Computed values

r²SCAN+D3(BJ) predicts that CdSc2Se4 in P-42m has a one-third of the trace of the high-frequency dielectric tensor of 5.555, a directionally averaged long-wavelength refractive index of 2.357 and a birefringence Δn (n_e − n_o) of -0.051.

r2SCAN predicts that Cu2FeSiS4 in I-42m, #121 (remark: not the ground state) has a direction-averaged hole mass m_h (harmonic mean) of 0.569 m0 and a highest spin magnetic moment among all atomic sites of 3.327 Bohr magnetons. As measured, Cu2FeSiS4 (Pmn21) has an ordered moment of 2.9 μB (for Fe, give or take 0.1, at 2 K, by neutron diffraction, on a powder).

PET-OMat-S (machine-learned potential) gives MgS in P42/mnm, #136 (at 6 GPa) a volume of 16.6 Å3/atom. In experiments on MgS (Fm-3m) at ambient pressure, the volume is 17.61 Å³/atom (diffraction).

PBE0 predicts that ScSeH in P-6m2 has a volume of 13.8 Å3/atom.

r2SCAN predicts that Sn5S2Te3 in Cm, #8 (+2% biaxial strain in the (001) plane, other dimensions held) has an E_strain of -1.556 meV/atom and a mean in-plane stress (negative in compression) of 1.187 GPa.

r²SCAN+D3(BJ)-ATM gives Sr3Zn3BiAs2H3 in R3, #146 (at 10 GPa) a volume of 16.9 Å3/atom.

TM predicts that Ni5SbTe2 in I4/mmm, #139 (at 4 GPa) has a near-Fermi-level density of states (DOS, window half-width ≈ 0.2 eV) of 0.689 states/eV per atom.

r2SCAN predicts that RbCsAg3AuP2 in Cm, #8 has a ρ of 5.152 g/cm^3, an average nearest-neighbor distance of 2.702 angstrom, a unit cell dimension a of 15.84 angstrom, a unit-cell parameter b of 5.826 angstrom, a c-axis lattice parameter of 5.953 angstrom and an interaxial angle β in the conventional cell of 110.0 degrees.

MACE-MPA-0 (machine-learned potential) gives PbB2SnO6 in R-3, #148 a C44 of 39.52 GPa, a polycrystalline Poisson's ratio ν (Hill average) of 0.314, a longitudinal sound velocity v_l (polycrystalline) of 5.402 km/s, an isotropic aggregate V_S of 2.811 km/s and a θ_D from the mean sound velocity of 403.1 K.

r²SCAN+D3(BJ) gives K2NaLiSSe in Pmm2, #25 (+0.5% biaxial strain in the (100) plane) (remark: without LO-TO splitting) a highest optical phonon frequency at Γ of 309 cm^-1.

PBEsol+DMFT gives MgRuGe2O6 in C2/m, #12 a calculated band-gap energy of 0.62 eV.

r2SCAN gives In2GeBr2I2 in C2/m (remark: doubtful: it relaxed to a cell whose proportions differ from the given one's by over 8%) a formation energy per atom of -0.64 eV per atom.

WC gives CsLiZnO2 in P3m1, #156 a calculated band-gap energy of 1.98 eV.

PET-OMat-S (machine-learned potential) predicts that RuRhInSn in F-43m has a lowest ω_opt(Γ) (< 0 if imaginary) of 141.4 cm^-1.

PBEsol gives SrAl2C2 in P-3m1 a C13 of 48.60 GPa, a C33 of 256.9 GPa, a C44 of 100.9 GPa, a polycrystalline Poisson's ratio ν (Hill average) of 0.164, a longitudinal sound velocity v_l (polycrystalline) of 8.143 km/s and an isotropic aggregate V_S of 5.163 km/s.

PBEsol predicts that CaSnPb3S5 in Imm2, #44 has a volume of 24.8 Å3/atom.

r2SCAN predicts that Mg4LaSi3 in P4/mmm, #123 (on the lattice of Mg4LaGa3) has an average nearest-neighbor distance of 2.758 angstrom and a mean radius of the first coordination shell around the silicon site of 2.703 angstrom.

HSE06 gives Li2BaMg2Ga2 in R-3m a volume of 24.5 Å3/atom.

SOGGA predicts that MgHgTe2 in Amm2 has a m_e* of 0.09 m0.

HSE06+D3(BJ) predicts that K2ThBr6 in P-31m, #162 (-1% uniaxial strain along [11-20]) (remark: without LO-TO splitting) has a highest optical phonon frequency at Γ of 181 cm^-1.

r2SCAN predicts that Ba2Sn3O8 in C2/m, #12 (+0.75% biaxial strain in the (001) plane) has a lowest ω_opt(Γ) (< 0 if imaginary) of 94.67 cm^-1.

PBEsol gives CaEuSn4 in P2/m, #10 a volume of 29.5 Å3/atom.

PBEsol predicts that Mg2Cd3Se5 in I-4m2, #119 (+0.5% biaxial strain in the (001) plane) has a lowest ω_opt(Γ) (< 0 if imaginary) of 35.06 cm^-1.

MS1 gives low-pressure Mg3BN3 (-1.5% biaxial strain in the (0001) plane) an E_strain of 4.550 meV/atom and a mean in-plane stress (negative in compression) of -3.656 GPa.

PET-MAD-S 1.6 (machine-learned potential) gives Hf3TiZr4N2 in Fmmm, #69 a volume of 17.9 Å3/atom.

HSE06 predicts that TaSb2N3 in P4/mmm, #123 has a formation energy per atom of 0.81 eV per atom.

PBEsol predicts that CsRbNa2Zr2O6 in Amm2 has a Hill-averaged shear modulus G_H of 18.06 GPa, an aggregate Young's modulus Y (VRH) of 48.91 GPa, a frequency of the highest optical mode at Γ in the computed cell of 707.1 cm^-1, a polycrystalline Poisson's ratio ν (Hill average) of 0.354, a longitudinal sound velocity v_l (polycrystalline) of 4.258 km/s and an isotropic aggregate V_S of 2.023 km/s.

PBEsol predicts that In2AlP2As in P3m1, #156 has a volume of 24.5 Å3/atom.

LDA predicts that Hg4Zn2SeTe5 in Cm (remark: doubtful: it includes the strain energy of another functional's geometry) has a formation energy per atom of -0.13 eV per atom.

LDA predicts that Rb2K2SeS in Pmn21, #31 (+0.5% biaxial strain in the (010) plane) has a calculated min. direct gap of 1.860 eV.

r2SCAN predicts that KRb3BrCl3F4 in Amm2 (remark: doubtful) has a direction-averaged hole mass m_h (harmonic mean) of 3.020 m0.

MS-B86bl gives Ti6PtIn in Pm-3, #200 a near-Fermi-level density of states (DOS, window half-width ≈ 0.2 eV) of 1.113 states/eV per atom.